crystal  symmetry  theory  bulk elastic modulus [GPa]  experimental value
tetragonal Ag2SrBaTe2F2  P4mm  r²SCAN  48  -
monoclinic BiP5  P21/m  r²SCAN  47  -
orthorhombic NaLaC2O6  Pmc21  r²SCAN  76  -
triclinic NbS2F2  P-1  r2SCAN+rVV10  42  -
La3Ni2Cu9  Immm  r²SCAN  92  -
Sc4Ni2Zn  R-3m  r²SCAN  86  -
pyrite CuS2  -  r²SCAN  87  bulk modulus = 98.8 GPa (powder, X-ray diffraction to 7 GPa)
tetragonal Ir2NiO6  P42/mnm  r2SCAN+U  238  -
monoclinic Ti6P2O  C2/m  r²SCAN  170  -
Y2Mg2Ru  I4/mmm  r²SCAN  55  -
monoclinic V2SnO6  C2/m  r²SCAN  184  -
tetragonal Ga3Zn4AuY2  P-4m2  r²SCAN  92  -
orthorhombic PtPd3  Cmmm  r²SCAN  204  -
tetragonal Ru2ErSi2  I4/mmm  r²SCAN  167  -
C5H12Br3Cu2N  P-1  r2SCAN+rVV10  16  -
monoclinic GaCoCe  C2/m  r²SCAN  91  -
monoclinic CuCaP4O12  C2/c  r²SCAN  39  -
Ag2CuTaTe4  P-42m  r2SCAN+rVV10  27  -
monoclinic CoWP2O8  P21/m  r2SCAN+U  59  -
ScCu2Au  Pmmn  r²SCAN  127  -
Y2NiRh3  R-3m  r²SCAN  157  -
monoclinic Fe2CaF10  Pc  r2SCAN+U  22  -
cubic GaCuSr  P213  r²SCAN  52  -
Mn2TiF8  C2/m  r2SCAN+U  68  -
tetragonal PtRhTi2  P4/mmm  r²SCAN  208  -
monoclinic Zr6C5N  C2/m  r²SCAN  237  -
tetragonal Zn4Ti3Zr  P4/mmm  r²SCAN  114  -
tetragonal Cr5P4  I4/m  r²SCAN  65  -
tetragonal Zn12Ba  I4/mmm  r²SCAN  67  -
SrCa2Zn2In2  R-3m  r²SCAN  34  -
TaNb4W4  I4/mmm  r²SCAN  233  -
orthorhombic ZnFe3  Cmmm  r²SCAN  154  -